| Compound | Space group | System | Theory | Calculated Eg^dir [eV] | measured |
|---|---|---|---|---|---|
| In2SbP | P-4m2 | - | r2SCAN0+D4 | 0.984 | - |
| RuS2 | Pa-3 | on the lattice of FeS2 | HSEsol | 1.995 | unstrained RuS2 (Pa-3): smallest direct gap 1.85 eV |
| molybdenum sulfoselenide (MoSeS) | - | 2D sheet | PBEsol | 1.688 | - |
| hexagonal lithium iodide | - | -1.5% biaxial strain in the (0001) plane | PBEsol | 4.328 | LiI (P63mc): optical gap 6.12 eV (film, exciton spectrum) |
| Sc2AlN3 | Immm | - | LDA | 1.518 | - |
| V2O5 | Pmmn | +2% uniaxial strain along [100], other dimensions held | LDA | 1.732 | unstrained V2O5 (Pmmn): smallest direct gap 2.3 eV (powder, diffuse reflectance) |
| tetragonal BaTiO3 | P4mm | - | r2SCAN0 | 4.869 | smallest direct gap 3.05 eV (298 K, optical absorption) |
| tetragonal ZrOS | P4/nmm | - | GW (G0W0 from PBE) | 1.526 | - |
| ZnSnPAs | P3m1 | - | HSE06 | 0.569 | - |
| wurtzite GaN | P63mc | +1% biaxial strain in the (0001) plane, other dimensions held | PBEsol+D3(BJ) | 1.847 | unstrained GaN (P63mc): band gap 3.42 eV (direct) |
| Ca4PBiO | I4mm | -0.5% biaxial strain in the (100) plane | HSE06@PBE | 2.042 | - |
| ScAlN2 | P3m1 | -3% biaxial strain in the (0001) plane | HSE06 | 4.224 | - |